tin(II) selenide (P6̄m2, no. 187) by DFT (r2SCAN) -> compression modulus 46 GPa; vs measured: SnSe (Pnma): bulk modulus 31 GPa (isothermal)
zircon-type scandium vanadate, +3% biaxial strain in the (110) plane by hybrid DFT (HSE06) -> lattice parameter a 6.777 angstrom, c lattice constant 6.293 angstrom, mass density 3.682 g/cm3, ⟨dNN⟩ 1.776 angstrom, smallest first-neighbour distance of oxygen 1.703 angstrom, longest center-to-vertex distance in the O coordination polyhedron 1.703 angstrom; vs measured: unstrained ScVO4 (I41/amd): a = 6.8, c = 6.153 Å (powder X-ray diffraction), density 3600 kg/m³
LaAu (Pnma, no. 62) by PET-OMat-S (machine-learned potential) -> enthalpy of formation -0.85 eV per atom
BeCd₃S₄ (I4̄2m, no. 121) by CAM-B3LYP -> calculated lowest direct bandgap 5.387 eV
NbNi₆Ge₆ (P6/mmm, no. 191) by DFT (r2SCAN) -> mean atomic volume 13.0 A^3/atom
HfZr3P4 (P3m1) by DFT (r2SCAN) -> lattice parameter a 3.697 angstrom, c lattice constant 12.50 angstrom, mass density 6.465 g/cm3, ⟨dNN⟩ 2.609 angstrom
ordered Ta₀.₅Nb₀.₅Co₂Mo (P4̄m2, no. 115), +1% biaxial strain in the (001) plane by DFT (r2SCAN) -> (001) out-of-plane strain -1.391 %
CsAuMnTe₂ (Cmme, no. 67), spins 120° spiral by hybrid DFT (HSE06) -> net magnetic moment μ 0.00 μB/atom
Mn₃NbFe₂ (P4/mmm, no. 123) by SevenNet-0 (machine-learned potential) (remark: doubtful: it relaxed to a cell whose proportions differ from the given one's by over 8%) -> enthalpy of formation -0.02 eV per atom
Zr₃ZnIn₂ (P4/mmm, no. 123) by hybrid DFT (HSE06) -> calculated energy band gap 0.00 eV
ordered Hf₀.₅Zr₀.₅O₂ (I4₁/a, no. 88), +1% biaxial strain in the (001) plane, other dimensions held by DFT (PBEsol) -> min. optical phonon freq. at Γ (imag. as negative) 73.88 cm^-1, ⟨ε∞⟩ 5.368, zero-frequency electronic refractive index (directional average) 2.317, birefringence (ne − no) -0.141
Fe4Ir3Ni (I4/mmm) by vdW-DF-cx (remark: not the ground state) -> N(E) within ~0.2 eV of EF 1.161 states/eV per atom, electron spin polarization in an energy window around EF 21.97 %, maximum local spin moment 2.116 Bohr magnetons